At the PBE0 level, ordered Sn₀.₂₅Si₀.₇₅O₂ in P4̄ shows a calculated smallest direct gap of 6.423 eV.
According to PBEsol, TiSiO₄ in P2/c (at 8 gigapascals) has a lattice parameter a of 5.117 Å, a unit cell dimension b of 5.135 Å, a c lattice constant of 5.031 Å, a density ρ of 4.056 g/cm³, a mean nearest-neighbour (NN) spacing of 1.791 Å and a minimum first-shell distance around O of 1.763 Å.
At the HSE06@PBE level, Ga₅AlN₆ in Cm (at 2.5 gigapascals) shows a calculated smallest direct gap of 3.410 eV.
According to LDA, CdPtH₆ in R3̄ (remark: doubtful) has a harmonic mean of the directional hole effective masses of 0.353 m_0.
At the PBE level, InCu2 in P6/mmm (on the lattice of LaCu2) shows an electronic density of states near the Fermi level (within about 0.2 eV) of 0.400 states/eV per atom and an average vF of 9.696 10⁵ m/s.
According to PBEsol, TiCo in Pm3̄m (biaxially strained by -1.5% in the (001) plane) has a magnetization M of 0.26 μB/atom.
According to SevenNet-l3i5 (machine-learned potential), ordered Si₀.₅Ge₀.₅ in Cm has a volume per atom of 22.0 Å³ per atom.
According to EAM (force field), Al in Fm3̄m has a shear modulus (VRH average) of 32.23 GPa, an isotropic Young's modulus in the Voigt–Reuss–Hill (VRH) scheme of 85.38 GPa, an elastic stiffness constant C11 of 116.6 GPa, an elastic stiffness constant C12 of 63.19 GPa, an elastic stiffness constant C44 of 36.56 GPa and a Poisson's ratio νH in the Hill approximation of 0.324. When it is measured, the shear modulus is 25 GPa (approximate), the Young's modulus is 68 GPa (bonding wire), the C11 is 108 GPa (fcc, single crystal, 298 K), the C12 is 61 GPa (fcc, single crystal), the C44 is 28.3 GPa (at room temperature, on a single crystal) and the Poisson's ratio is 0.34 (face-centered cubic).
At the rSCAN level, CuTlSSe in Pmm2 (remark: doubtful: it includes the strain energy of another functional's geometry) shows an E_form of -0.32 eV/atom.
According to LDA, MoWS4 in P-3m1 has a calculated band gap of 0.75 eV. Measurements on MoWS4 (alloy, P63/mmc) find a band gap of 1.4 eV (photoluminescence at ambient conditions).
According to PBEsol, Nb₄VC₂N₃ in Cm has a lattice parameter a of 10.24 Å, a unit cell dimension b of 3.085 Å, a c lattice constant of 7.525 Å, a density ρ of 7.829 g/cm³, a mean nearest-neighbour (NN) spacing of 2.121 Å and an angle between the a and c axes of the conventional cell of 119.3 °.
According to r2SCAN, SiC in P-6m2 has an electronic density of states near the Fermi level (within about 0.2 eV) of 0.259 states/eV per atom, an average vF of 11.47 10⁵ m/s and an energy difference ΔE with respect to the Cm phase of 1174 meV atom⁻¹.
According to MACE-MPA-0 (machine-learned potential), BVC2 in R3m has a volume per atom of 8.9 Å³ per atom.
According to RPBE, Ge₃CO₈ in C2 has a harmonic mean of the directional hole effective masses of 3.073 m_0.
According to PBE+rVV10L, RhCo in R-3m (at 12 GPa) has an electronic density of states near the Fermi level (within about 0.2 eV) of 1.525 states/eV per atom, an average vF of 3.674 10⁵ m/s, a spin polarization around the Fermi energy of -7.71 % and a largest single-site spin moment (m_max) of 1.568 μB.
At the LDA level, ordered MoS₀.₅SeTe₀.₅ in P3m1 (biaxially strained by -0.8% in the (0001) plane) shows a volume per atom of 19.6 Å³ per atom.
At the PBE+U level, Bi₂Fe₂Co₂O₉ in P2₁/c shows a largest single-site spin moment (m_max) of 4.270 μB.
At the rev-vdW-DF2 level, AlBN₂ in P6̄2m (at 2 gigapascals) shows a lattice parameter a of 4.885 Å, a c lattice constant of 6.134 Å, a density ρ of 2.586 g/cm³, a mean nearest-neighbour (NN) spacing of 1.553 Å, a minimum first-shell distance around Al of 1.743 Å and a longest center-to-vertex distance in the Al coordination polyhedron of 1.872 Å.
At the PBE level, Ti₂Ta₃C₅ in C2/m shows an E_form of -0.81 eV/atom.
At the HSEsol level, ordered MoS₀.₅Se₁.₅ in P6̄m2 shows a calculated band gap of 0.82 eV.
At the PBE level, TeMoO₆ in P4/mmm shows a volume per atom of 13.8 Å³ per atom.
At the r2SCAN level, Na3As-type Na₃Sb (biaxially strained by -0.75% in the (0001) plane) shows a harmonic mean of the directional hole effective masses of 0.353 m_0, an energy relative to the unstrained structure of 0.634 meV atom⁻¹ and a mean in-plane stress σ∥ (positive = tensile) of -0.473 GPa.
According to SevenNet-l3i5 (machine-learned potential), Sr₂AlNbO₆ in P4/mmm (biaxially strained by -3% in the (100) plane) has an energy relative to the unstrained structure of 24.02 meV atom⁻¹ and a mean in-plane stress σ∥ (positive = tensile) of -10.83 GPa.
According to MACE-MPA-0 (machine-learned potential), CaAgO₂ in Cmme (+1.2% strain applied along the [001] axis) has an energy relative to the unstrained structure of 0.613 meV atom⁻¹ and a σ_uniaxial (tensile > 0) of 1.179 GPa.
According to HSE06@PBE, Ga₂AlPAs₂ in Cm (biaxially strained by +2% in the (001) plane) has a calculated band gap of 1.79 eV.
According to PBE, PtCu₂Al in Cmmm has a calculated band gap of 0.00 eV.
According to PBE, ordered Cd₂P₃I₀.₅Cl₀.₅ in C2 (biaxially strained by +0.8% in the (010) plane) has an electron band mass of 0.32 m_0.
At the PBEsol level, ordered Sn₀.₅Ge₀.₅Sb₂Se₄ in Cm (biaxially strained by -3% in the (010) plane) shows an energy relative to the unstrained structure of 16.23 meV atom⁻¹ and a mean in-plane stress σ∥ (positive = tensile) of -3.392 GPa.
According to HSE06, a sheet of WSSe (-1% biaxial strain in its plane) has a calculated smallest direct gap of 2.333 eV.
At the B3LYP level, CdCl2-type CoCl₂ (+1.6% strain along [112̄0], no Poisson relaxation) shows a calculated band gap of 3.97 eV. In experiments on unstrained CoCl2 (R-3m), the optical gap is 3.35 eV (single crystal, charge-transfer absorption edge).
According to GFN1-xTB (tight binding), ordered Sn₀.₄₃₇₅Ge₀.₁₂₅Si₀.₄₃₇₅ in P3m1 (at 2 gigapascals) has a volume per atom of 26.0 Å³ per atom.
At the r2SCAN level, YPtBi in F4̄3m shows a bulk modulus K of 97 GPa.